When lutetium sulfide (Lu2S3) (space group R-3m, no. 166) ((0001) biaxial strain, ε = +1%) is calculated with HSE06+D3, the unit cell dimension a is 3.943 Å, the lattice parameter c is 28.88 Å, the density is 5.717 g cm⁻³, the mean nearest-neighbour distance is 2.635 Å, the shortest Lu nearest-neighbour distance is 2.574 Å and the distance from lutetium to the furthest atom in its first coordination sphere is 2.878 Å. As measured, unstrained Lu2S3 (rhombohedral, R-3c) has a density of 6.26 g/cm³ (298 K).

When neodymium cuprate (Nd2CuO4) (space group I4/mmm, no. 139) is calculated with HSE06 (remark: doubtful), the largest on-site spin moment is 2.822 μ_B. When it is measured, the ordered moment is 1.3 μB (for Nd, roughly, at 0.4 K, by neutron scattering, on a single crystal).

When intermetallic TiCuNiGa (space group F-43m, no. 216) is calculated with PET-OMat-S (machine-learned potential), the mean atomic volume is 13 Å3/atom.

We ran r²SCAN on magnesium beryllium zinc telluride (Mg2BeZn2Te5) (space group I-4m2, no. 119) (-2.4% uniaxial deformation along [110]) and found that its theoretical VBM–CBM gap is 2.4 eV.

When manganese germanide (MnGe2) (space group P4/mmm, no. 123) (magnetic moments reversed on every other (001) plane) is calculated with r²SCAN, the mean atomic volume is 16 Å3/atom.

We ran LDA on intermetallic Ir3CuAl6 (space group P3m1, no. 156) (cell parameters taken from Ni3CuAl6) and found that its N(E) within ~0.2 eV of EF is 0.374 states/eV per atom.

When intermetallic TiWNiAl5 (space group P2, no. 3) (+3% uniaxial deformation along [010]) is calculated with EAM (force field) (remark: doubtful: it relaxed to a cell whose proportions differ from the given one's by over 8%), the mean atomic volume is 16 Å3/atom.

We ran HSE06 on CuPN2 (space group I-42d) (-1.6% uniaxial strain along [001]) and found that its theoretical minimum direct band gap is 3.761 eV, its 50th-percentile optical transition energy is 10.16 eV, its strain energy is 1.650 meV/atom and its uniaxial stress (tension positive) is -3.243 GPa.

We ran vdW-DF-C09 on tantalum molybdenum boride (TaMoB) (space group Cmcm, no. 63) and found that its theoretical VBM–CBM gap is 0.0 eV.

When intermetallic CrFe2Ru (space group I4/mmm, no. 139) is calculated with PBEsol (remark: doubtful; without LO-TO splitting), the ω_max(Γ) is 248 1/cm.

We ran r²SCAN on Ta2Nb4As3Bi3 (space group Cm, no. 8) ((100) biaxial strain, ε = -1.5%) and found that its unit cell dimension a is 13.07 Å, its cell length b is 3.554 Å, its lattice parameter c is 10.73 Å, its density is 10.98 g cm⁻³, its mean nearest-neighbour distance is 2.669 Å and its shortest Nb nearest-neighbour distance is 2.599 Å.

We ran rev-vdW-DF2 on tantalum tungsten selenide (TaW3Se8) (space group P-6m2, no. 187) (+1% uniaxial deformation along [11-20]) and found that its theoretical VBM–CBM gap is 0.0 eV.

We ran optB86b-vdW on intermetallic Ca2Ag2CuNi7 (space group Pm, no. 6) and found that its N(E) within ~0.4 eV of EF is 1.050 states/eV per atom.

When SnMg7S6Se2 (space group P3m1, no. 156) is calculated with PET-MAD-S 1.6 (machine-learned potential), the lowest zone-center optical phonon frequency (negative if imaginary) is -35.92 1/cm.

When AgAlO2 (space group P63/mmc) (+2.4% biaxial strain in the (11-20) plane) is calculated with MS0, the 50th-percentile optical transition energy is 4.719 eV, the strain energy is 15.15 meV/atom and the direction-averaged in-plane stress σip (positive for tension) is 9.108 GPa.

We ran HSE06+D3 on aluminum gallium telluride (AlGaTe2) (space group Cm, no. 8) ((001) biaxial strain, ε = +3%) and found that its mean atomic volume is 33 Å3/atom.

We ran PBEsol on intermetallic CuCo2Ni (space group I-4m2, no. 119) and found that its mean atomic volume is 11 Å3/atom.

We ran r²SCAN on calcium cerium selenide (CaCe3Se4) (space group Cmmm, no. 65) and found that its N(E) within ~0.2 eV of EF is 0.975 states/eV per atom, its degree of spin polarisation around EF is 59.99 % and its largest on-site spin moment is 1.253 μ_B.

When HfRuRhIn (space group P42/mmc) is calculated with PBEsol, the energy relative to the F-43m ordering is -3.031 meV/atom.

We ran PBEsol on lanthanum yttrium oxide (LaYO3) (space group R-3, no. 148) ((11-20) biaxial strain, ε = -0.75%) and found that its strain energy is 0.937 meV/atom and its direction-averaged in-plane stress σip (positive for tension) is -1.290 GPa.

When an atomically thin sheet of TiSSe is calculated with SevenNet-l3i5 (machine-learned potential), the lowest zone-center optical phonon frequency (negative if imaginary) is 112.2 1/cm.

We ran r²SCAN on LiTiPb2O6 (space group R3) (-3% uniaxial strain along [1-100]) and found that its lattice parameter c is 14.81 Å, its density is 7.524 g cm⁻³, its mean nearest-neighbour distance is 2.007 Å, its shortest Pb nearest-neighbour distance is 2.123 Å, its distance from lead to the furthest atom in its first coordination sphere is 2.370 Å and its avg. transverse strain εT is 1.025 %.

When LaF2I (space group R-3m, no. 166) ((0001) biaxial strain, ε = +1.5%) is calculated with HSE06+D3, the theoretical minimum direct band gap is 4.915 eV.

We ran HSE06 on intermetallic Ta3Co (space group Cmcm, no. 63) (remark: doubtful: a missing or small moment may come from starting with too little spin, or none) and found that its formation energy from the elements is 0.2 eV atom⁻¹.